Simulation summary

NbZrLaO6 (space group P-31c, No. 163), in the LaTiNbO6 lattice; HSE06; computed E_gap: 5.37 eV
LuYO3 (space group R-3c, No. 167); PBEsol; ΔEf: -3.48 eV atom⁻¹
Nb3Co4Ge2Si2 (space group Immm); MACE-MPA-0 (machine-learned potential); incompressibility: 222 GPa
O (space group I4/mmm, No. 139), at 2 gigapascals; optB88-vdW; DOS within ~0.2 eV of EF: 0.405 states/eV per atom; mean carrier speed at the Fermi energy: 5.366 10⁵ m/s
Nb3W2Mo4 (space group P-3m1); r²SCAN-L; volume per atom: 16.5 A^3/atom
Ti2N2O (space group P-3m1, No. 164); r²SCAN+D3(BJ); volume per atom: 9.8 A^3/atom
CuSr2O3 (space group Immm, No. 71), (100)-plane biaxial strain: +3%; BEEF-vdW; volume per atom: 15.9 A^3/atom [measured: unstrained CuSr2O3 (Immm): volume = 14.54 Å³/atom (diffraction)]
Al5Ni3IrRu (space group P1, No. 1); r²SCAN; DOS within ~0.4 eV of EF: 0.508 states/eV per atom
Be4MgSSe4 (space group R3m, No. 160), (10-10)-plane biaxial strain: +3%; PBE0; computed minimum direct energy gap: 4.079 eV
Pt8Ti (space group I4/mmm, No. 139), uniaxially strained by -2% along [110]; r²SCAN; lattice parameter along the a axis: 8.305 Å; c lattice constant: 3.951 Å; density: 19.61 g/cm^3; mean distance to the closest neighbouring atom: 2.714 Å; minimum distance from Pt to its nearest neighbors: 2.695 Å; d_max from Pt to its first coordination shell: 2.872 Å [measured: unstrained Pt8Ti (I4/mmm): a = 8.312, c = 3.897 Å (diffraction)]
CTe2 (space group P42/mnm); r²SCAN+D3(BJ); volume per atom: 36.4 A^3/atom
In4AuCo7 (space group P-6m2, No. 187); r²SCAN; volume per atom: 15.3 A^3/atom